Simulation summary

When Sn4S5Te3 in Cm is calculated with HSE06 hybrid DFT, the calculated VBM–CBM gap is 0.00 eV.

In the lab, unstrained CsPbBr1.5Cl1.5 (alloy, Pnma) shows a band gap of 2.6 eV (diffuse reflectance). When Cs2Pb2Cl3Br3 in P-4m2 (-1% biaxial strain in the (001) plane) is calculated with HSE06@PBE, the calculated VBM–CBM gap is 2.08 eV.

We ran HSE06 hybrid DFT on Ni2 P2 S3 Se3 in R3 and found that its calculated VBM–CBM gap is 2.50 eV.

When KI (B1 (NaCl-type), Fm-3m) is measured, the band gap is 6.2 eV. We ran HSE06@PBE on KI (potassium iodide) in Pm-3m and found that its calculated VBM–CBM gap is 4.14 eV.

When Mn1 Se1 Te1 Zn1 in R-3m (ferromagnetic (10-10) sheets with alternating magnetization) is calculated with DFT-LDA, the calculated VBM–CBM gap is 0.00 eV.

As measured, MgO (Fm-3m) at ambient pressure has a band gap of 7.8 eV. When h-magnesium oxide in P63/mmc (P = 4 GPa) is calculated with PBE0@PBE, the calculated VBM–CBM gap is 5.87 eV.

We ran GGA-PBE on Ag2 As1 Cl1 Tl2 in Pmn21 ([001] axis strained uniaxially by +2%) and found that its calculated VBM–CBM gap is 0.00 eV.

When CaTe (Fm-3m) is measured, the optical gap is 4.1 eV. We ran GW (G0W0@PBE) on B1 calcium telluride and found that its calculated VBM–CBM gap is 2.98 eV.

We ran HSE06 hybrid DFT on WTaS4 in P-3m1 and found that its calculated VBM–CBM gap is 0.00 eV.

When O5 Sn1 W1 in Pmm2 is calculated with GGA-PBEsol, the calculated VBM–CBM gap is 0.74 eV.

When LaPO4 (P21/c) is measured, the band gap is 8.7 eV. When rhabdophane-type lanthanum phosphate is calculated with PBE0, the calculated VBM–CBM gap is 7.92 eV.

In the lab, MgSnO3 (phase not stated) shows an optical gap of 3.38 eV (film, direct allowed, spray-deposited from 1:1 Mg:Sn solution, annealed at 500 C, Tauc plot). We ran HSE06@PBE on MgSnO3 (magnesium metastannate) in Pnma and found that its calculated VBM–CBM gap is 3.85 eV.

When unstrained AlN (wurtzite, P63mc) is measured, the band gap is 6.0 eV (300 K). We ran HSE06@PBE on AlN (aluminum nitride) (biaxially strained by +0.5% in the (0001) plane) and found that its calculated VBM–CBM gap is 5.43 eV.

We ran PBE+D3(BJ) on AuBr (gold(I) bromide) in P42/ncm ([100] axis strained uniaxially by -4.5%) and found that its calculated VBM–CBM gap is 1.46 eV.

When Cr1 Nb1 Se2 in P-6m2 (biaxially strained by -2% in the (10-10) plane) is calculated with RPBE (remark: not the ground state), the calculated VBM–CBM gap is 0.00 eV.

When unstrained Pd0.5Co0.5 (alloy) is measured, the band gap is 0 eV (metallic, no gap). When Co1 Pd1 in P-6m2 ([11-20] axis strained by +2.4%, remaining dimensions unchanged) is calculated with RPBE, the calculated VBM–CBM gap is 0.00 eV.

We ran revPBE on CrWN2 in Pmm2 and found that its calculated VBM–CBM gap is 0.00 eV.

We ran GGA-PBEsol on Al1 N2 Y1 in C2/m and found that its calculated VBM–CBM gap is 1.95 eV.

When Sn2GeSiO6 in R3 is calculated with SCAN, the calculated VBM–CBM gap is 2.20 eV.

Measurements on unstrained Al1 Cu1 (C2/m) find a band gap of 0 eV (metallic, no gap). We ran GGA-PBEsol on Al1 Cu1 in Pm-3m (at the lattice parameters of TiCu) and found that its calculated VBM–CBM gap is 0.00 eV.

We ran GGA-PBE on Al2 Ga1 In1 Sb4 in P-4m2 and found that its calculated VBM–CBM gap is 0.28 eV.

We ran HSE03 on Br2 Cs3 I1 in P-6m2 and found that its calculated VBM–CBM gap is 4.47 eV.

When Cd4HgZnS6 in Cm (at 4 GPa) is calculated with GGA-PBE, the calculated VBM–CBM gap is 0.92 eV.

We ran GGA-PBE on I2 Li4 Pb1 Se2 in P4/mmm ([100] axis strained by +3.6%, remaining dimensions unchanged) and found that its calculated VBM–CBM gap is 0.73 eV.